Simulation summary

At the DFT (PBEsol) level, Ga3Al3P5As (P3m1) (-0.5% biaxial strain in the (0001) plane) shows a lattice parameter a of 3.851 Å, a lattice constant c of 19.18 Å, a D$_{calc}$ of 3.506 g/cc, an average nearest-neighbor distance ⟨d$_{NN}$⟩ of 2.365 Å, a shortest Al–neighbor distance in the first coordination shell of 2.361 Å and a d$_{max}$ from Al to its first coordination shell of 2.401 Å.
At the PBE+D3(BJ) level, W$_{2}$S$_{3}$Se (Cm, No. 8) shows a lattice parameter a of 12.42 Å, a cell parameter along the b axis of 3.187 Å, a lattice constant c of 5.515 Å, a D$_{calc}$ of 8.349 g/cc, an average nearest-neighbor distance ⟨d$_{NN}$⟩ of 2.427 Å and a β (conventional cell) of 98.41 degrees.
According to DFT (PBEsol), Rh$_{5}$PtB$_{6}$ (R32, No. 155) (+1% biaxial strain in the (0001) plane) has a lattice parameter a of 5.985 Å, a lattice constant c of 11.78 Å, a D$_{calc}$ of 10.56 g/cc, an average nearest-neighbor distance ⟨d$_{NN}$⟩ of 2.074 Å, a shortest Rh–neighbor distance in the first coordination shell of 2.193 Å and a d$_{max}$ from Rh to its first coordination shell of 2.231 Å.
According to DFT (PBEsol), Ta$_{2}$CoNiSi$_{2}$ (R3m, No. 160) has a lattice parameter a of 3.953 Å, a lattice constant c of 19.39 Å, a D$_{calc}$ of 10.17 g/cc, an average nearest-neighbor distance ⟨d$_{NN}$⟩ of 2.409 Å, a shortest Ta–neighbor distance in the first coordination shell of 2.394 Å and a d$_{max}$ from Ta to its first coordination shell of 2.439 Å.
At the DFT (PBE) level, Ga$_{2}$AsSb (Pmm2, No. 25) (-1% biaxial strain in the (001) plane) shows a lattice parameter a of 4.198 Å, a cell parameter along the b axis of 12.64 Å, a lattice constant c of 6.013 Å, a D$_{calc}$ of 5.247 g/cc, an average nearest-neighbor distance ⟨d$_{NN}$⟩ of 2.548 Å and a shortest Sb–neighbor distance in the first coordination shell of 2.634 Å.
At the rev-vdW-DF2 level, Ge4S2SeTe (Pm) (-1% biaxial strain in the (001) plane) shows a lattice parameter a of 4.406 Å, a cell parameter along the b axis of 3.827 Å, a lattice constant c of 11.00 Å, a D$_{calc}$ of 5.025 g/cc, an average nearest-neighbor distance ⟨d$_{NN}$⟩ of 2.502 Å and a shortest Ge–neighbor distance in the first coordination shell of 2.412 Å.
According to DFT (PBEsol), HfZrN2 (P-6m2) (-2.4% biaxial strain in the (0001) plane) has a lattice parameter a of 3.066 Å, a lattice constant c of 5.485 Å, a D$_{calc}$ of 11.07 g/cc, an average nearest-neighbor distance ⟨d$_{NN}$⟩ of 2.232 Å, a shortest Hf–neighbor distance in the first coordination shell of 2.225 Å and a d$_{max}$ from Hf to its first coordination shell of 2.225 Å.
According to r2SCAN meta-GGA, Ta$_{3}$Ge$_{4}$Si$_{2}$ (C222, No. 21) (+2% uniaxial strain along [001]) has a lattice parameter a of 4.893 Å, a cell parameter along the b axis of 8.472 Å, a lattice constant c of 6.814 Å, a D$_{calc}$ of 10.46 g/cc, an average nearest-neighbor distance ⟨d$_{NN}$⟩ of 2.636 Å and a shortest Ta–neighbor distance in the first coordination shell of 2.648 Å.
According to r2SCAN meta-GGA, In$_{2}$GaP$_{3}$ (Imm2, No. 44) (-1.6% uniaxial strain along [001]) has a lattice parameter a of 4.079 Å, a cell parameter along the b axis of 12.26 Å, a lattice constant c of 5.678 Å, a D$_{calc}$ of 4.588 g/cc, an average nearest-neighbor distance ⟨d$_{NN}$⟩ of 2.425 Å and a shortest Ga–neighbor distance in the first coordination shell of 2.357 Å.
According to DFT (PBEsol), low quartz (silica) (+1.2% biaxial strain in the (0001) plane) has a lattice parameter a of 5.018 Å, a lattice constant c of 5.445 Å, a D$_{calc}$ of 2.521 g/cc, an average nearest-neighbor distance ⟨d$_{NN}$⟩ of 1.621 Å, a shortest Si–neighbor distance in the first coordination shell of 1.621 Å and a d$_{max}$ from Si to its first coordination shell of 1.624 Å. Experimentally, unstrained SiO2 (quartz (low, below 573 C), P3121) has a = 4.913, c = 5.404 Å. Experimentally, unstrained SiO2 (α-quartz (low quartz), P3121) has a density of 2.65 g/cm³.
At the PBE+U level, K$_{2}$Ni$_{3}$MnF$_{12}$ (R-3m, No. 166) shows a lattice parameter a of 7.192 Å and a lattice constant c of 18.29 Å.
At the DFT (PBEsol) level, SrFe$_{2}$P$_{4}$O$_{14}$ (P-1, No. 2) (no spin) shows a lattice parameter a of 4.692 Å, a cell parameter along the b axis of 6.954 Å, a lattice constant c of 7.553 Å, a D$_{calc}$ of 3.841 g/cc and an average nearest-neighbor distance ⟨d$_{NN}$⟩ of 1.611 Å. In the lab, SrFe2P4O14 (P-1) shows a = 4.795, b = 7.108, c = 7.83 Å (diffraction, on the paper's own axes).
According to DFT (PBE), Cd$_{3}$S$_{2}$Se (P3m1, No. 156) (-2% biaxial strain in the (0001) plane) has a lattice parameter a of 4.171 Å, a lattice constant c of 10.61 Å, a D$_{calc}$ of 4.988 g/cc, an average nearest-neighbor distance ⟨d$_{NN}$⟩ of 2.572 Å, a shortest S–neighbor distance in the first coordination shell of 2.555 Å and a d$_{max}$ from S to its first coordination shell of 2.564 Å.
At the r2SCAN meta-GGA level, Ge$_{3}$Si$_{7}$ (Imm2, No. 44) shows a lattice parameter a of 3.896 Å, a cell parameter along the b axis of 19.45 Å, a lattice constant c of 5.500 Å, a D$_{calc}$ of 3.303 g/cc, an average nearest-neighbor distance ⟨d$_{NN}$⟩ of 2.365 Å and a shortest Ge–neighbor distance in the first coordination shell of 2.394 Å.
According to DFT (PBE), Mg7ZnO8 (P2/m) (+1.5% biaxial strain in the (010) plane) has a lattice parameter a of 5.293 Å, a cell parameter along the b axis of 2.993 Å, a lattice constant c of 10.14 Å, a D$_{calc}$ of 3.817 g/cc, an average nearest-neighbor distance ⟨d$_{NN}$⟩ of 2.135 Å and a shortest O–neighbor distance in the first coordination shell of 2.121 Å.
At the r2SCAN meta-GGA level, RbBSe3 (P21/c) (-0.8% biaxial strain in the (100) plane) shows a lattice parameter a of 7.394 Å, a cell parameter along the b axis of 12.40 Å, a lattice constant c of 6.174 Å, a D$_{calc}$ of 4.036 g/cc, an average nearest-neighbor distance ⟨d$_{NN}$⟩ of 2.351 Å and a shortest Se–neighbor distance in the first coordination shell of 2.044 Å. When RbBSe3 (P21/c) is measured, a = 7.279, b = 12.385, c = 6.169 Å (X-ray diffraction, on the paper's own axes).
At the DFT (PBEsol) level, an atomically thin sheet of ZrSnSe$_{2}$Te$_{2}$ (+4.8% uniaxial strain along a shortest lattice vector) shows a lattice parameter a of 3.987 Å, a cell parameter along the b axis of 6.842 Å, an average nearest-neighbor distance ⟨d$_{NN}$⟩ of 2.790 Å, a thickness d from the bottommost to the topmost atom of 3.626 Å, a shortest Sn–neighbor distance in the first coordination shell of 2.799 Å and a d$_{max}$ from Sn to its first coordination shell of 2.927 Å.
According to DFT (PBEsol), LiRhAl$_{2}$ (Fm-3m, No. 225) has a lattice parameter a of 5.983 Å, a D$_{calc}$ of 5.081 g/cc, an average nearest-neighbor distance ⟨d$_{NN}$⟩ of 2.591 Å, a shortest Rh–neighbor distance in the first coordination shell of 2.591 Å and a d$_{max}$ from Rh to its first coordination shell of 2.591 Å. Experimentally, it has a = 5.977 Å (diffraction).
At the r2SCAN meta-GGA level, Mg$_{2}$HfSnO$_{6}$ (Fm-3m, No. 225) (at 4.5 GPa) shows a lattice parameter a of 7.957 Å, a D$_{calc}$ of 5.826 g/cc, an average nearest-neighbor distance ⟨d$_{NN}$⟩ of 2.149 Å and a mean distance between the magnesium site and the 12 closest atoms of 2.813 Å.
At the DFT (PBE) level, In$_{2}$AlNP$_{2}$ (P3m1, No. 156) (at 4.5 GPa) shows a lattice parameter a of 3.765 Å, a lattice constant c of 9.612 Å, a D$_{calc}$ of 4.681 g/cc, an average nearest-neighbor distance ⟨d$_{NN}$⟩ of 2.295 Å and a mean distance between the phosphorus site and the 4 closest atoms of 2.432 Å.
At the DFT (PBE) level, Be$_{5}$Fe$_{2}$Al$_{4}$ (C2/m, No. 12) (-2.4% biaxial strain in the (001) plane) shows a lattice parameter a of 7.355 Å, a cell parameter along the b axis of 4.267 Å, a lattice constant c of 7.900 Å, a D$_{calc}$ of 3.662 g/cc, an average nearest-neighbor distance ⟨d$_{NN}$⟩ of 2.271 Å and a shortest Al–neighbor distance in the first coordination shell of 2.446 Å.
According to DFT (PBEsol), antiperovskite Ti$_{3}$InN (at 1.5 GPa) has a lattice parameter a of 4.139 Å, a D$_{calc}$ of 6.382 g/cc, an average nearest-neighbor distance ⟨d$_{NN}$⟩ of 2.241 Å and a mean distance between the indium site and the 12 closest atoms of 2.926 Å. As measured, Ti3InN (cubic, Pm-3m) at ambient pressure has a density of 6.15 g/cm³ (X-ray density). As measured, Ti3InN (perovskite, Pm-3m) at ambient pressure has a = 4.19 Å.
According to DFT (PBEsol), InGa$_{3}$Al$_{2}$N$_{6}$ (Cm, No. 8) (-2% uniaxial strain along [100]) has a lattice parameter a of 11.64 Å, a cell parameter along the b axis of 3.220 Å, a lattice constant c of 7.684 Å, a D$_{calc}$ of 5.517 g/cc, an average nearest-neighbor distance ⟨d$_{NN}$⟩ of 1.922 Å and a shortest In–neighbor distance in the first coordination shell of 2.075 Å.
At the DFT (PBEsol) level, SnSi$_{9}$C$_{2}$ (Cm, No. 8) shows a lattice parameter a of 12.23 Å, a cell parameter along the b axis of 3.588 Å, a lattice constant c of 10.34 Å, a D$_{calc}$ of 3.186 g/cc, an average nearest-neighbor distance ⟨d$_{NN}$⟩ of 2.086 Å and a β (conventional cell) of 114.7 degrees.